Within DFT (PBE), Mo₂TiZrSi₄ (Pmm2) (-2% strain applied along the [001] axis) is found to have a DOS near E_F (about ±0.2 eV) of 0.531 states/eV per atom and a stress along the uniaxial loading direction (positive for tension) of -2.594 GPa. Within DFT-LDA, HfSiO4 (I-4m2) (+1.5% biaxial strain in the (001) plane) is found to have a lowest zone-centre optic mode frequency (negative when imaginary) of 130.7 cm-1, an orientationally averaged electronic relative permittivity ε_r,∞ of 3.883, a zero-frequency electronic refractive index (directional average) of 1.970 and a Δn (n_e − n_o) of 0.033. Measurements on unstrained HfSiO4 (phase not stated) find an electronic permittivity of 3.8. AlGaP₂ (P-4m2) (-1.5% strain applied along the [100] axis) was studied in DFT (PBE) (remark: without LO-TO splitting), where its highest Γ-point phonon frequency equals 429 cm-1. Mo₂SSe₂Te (P3m1) (+1.5% isotropic strain within the (0001) plane) was studied in HSE06@PBE, where its calculated VBM–CBM gap equals 0.8 eV. Fe₂BiLaO₆ (R3) (-1% isotropic strain within the (0001) plane) was studied in DFT (PBE), where its strain perpendicular to the (0001) plane equals 0.883 %. Within GW (G₀W₀@PBE), cubic BaTiO3 (Pm-3m) (-2.4% uniaxial strain along [110]) is found to have a calculated E_g^dir of 3.026 eV. Experimentally, unstrained BaTiO3 (Pm-3m) has a band gap of 3.41 eV (thermal gap from high-temperature equilibrium conductivity (above 600 C), conductivity minimum vs PO2). SnGe₃Si₂N₈ (Pm) (+1.5% strain applied along the [100] axis) was studied in MACE-MPA-0 (machine-learned potential), where its energy relative to the unstrained structure equals 1.226 meV/atom and its stress along the uniaxial loading direction (positive for tension) equals 2.222 GPa. CoRhAs (Pnma) (+3.6% strain applied along the [010] axis) was studied in DFT-LDA, where its DOS near E_F (about ±0.4 eV) equals 0.878 states/eV per atom and its largest local magnetic moment (spin contribution) equals 0.000 μB. PtNi3Si4 (Pm) (+1% biaxial strain in the (001) plane) was studied in DFT (PBEsol), where its atomic volume equals 13 Å^3/atom. YOs3AlSi (P63/mmc) was studied in PW91, where its DOS near E_F (about ±0.4 eV) equals 0.939 states/eV per atom. Within DFT (PBEsol), O3-CrKS₂ (-2.4% isotropic strain within the (0001) plane) is found to have a largest local magnetic moment (spin contribution) of 2.709 μB, an energy relative to the unstrained structure of 10.40 meV/atom and a mean biaxial stress (tension positive) of -3.413 GPa. Experimentally, unstrained CrKS2 (R-3m) has an ordered moment of 3.04 μB (for Cr, powder neutron diffraction). δ-HfN was studied in RPBE, where its atomic volume equals 12 Å^3/atom. In the lab, it shows a volume of 11.53 Å³/atom (diffraction). Within DFT-LDA, Ir₂Si (P6₃/mmc) (pressurized to 20 GPa) is found to have an atomic volume of 13 Å^3/atom. Within LDA (VWN), GaSb (I4mm) (pressurized to 1.5 GPa) is found to have a density of states at the Fermi level of 0.577 states/eV per atom and a ⟨v_F⟩ of 8.016 10⁵ m/s. Within PBE+U, NiBiCa₃O₆ (C2/c) is found to have an E_form of -2.3 eV/atom. Within PET-OMat-S (machine-learned potential), cubic BaSi2 (P4132) is found to have an E_form of -0.3 eV/atom. Measurements on BaSi2 (Pnma) find a formation enthalpy of -36.6 kcal/mol (298 K). SrKCO₃F (P-6m2) was studied in DFT (PBEsol), where its lattice parameter along the a axis equals 5.238 Å, its c-axis lattice parameter equals 4.695 Å, its crystallographic density D_x equals 3.062 g/cc, its average nearest-neighbor distance ⟨d_NN⟩ equals 1.829 Å, its d_min(Sr–first shell) equals 2.347 Å and its longest center-to-vertex distance in the Sr coordination polyhedron equals 2.628 Å. In experiments on it, a = 5.26, c = 4.696 Å. B1 LiCl was studied in revPBE, where its atomic volume equals 18 Å^3/atom. Experiment gives it a volume of 17.00 Å³/atom (diffraction). Within r2SCAN meta-GGA, In3P2Sb (F222) (remark: doubtful: the gap is so narrow that the bands may be crossed or inverted) is found to have a calculated VBM–CBM gap of 0.1 eV. AlInSc₂O₆ (R3) (+1% isotropic strain within the (0001) plane) was studied in DFT (PBEsol), where its CBM effective mass equals 0.49 m_e. MnFePd6 (Fm-3m) was studied in PET-OMat-S (machine-learned potential), where its E_form equals -0.2 eV/atom. Within BLYP, Fe2CoPd5 (P4/mmm) (+1.5% biaxial strain in the (100) plane) is found to have a DOS near E_F (about ±0.2 eV) of 0.689 states/eV per atom, a spin polarization around the Fermi energy of -59.31 % and a largest local magnetic moment (spin contribution) of 3.173 μB. Si₃Ge₃N₈ (Pm) (-0.75% isotropic strain within the (001) plane) was studied in DFT (PBEsol), where its atomic volume equals 11 Å^3/atom. Al₂Ni (P2₁/m) (shear strain of +3.38% between the [100] and [010] directions) was studied in r2SCAN meta-GGA, where its DOS near E_F (about ±0.2 eV) equals 0.413 states/eV per atom.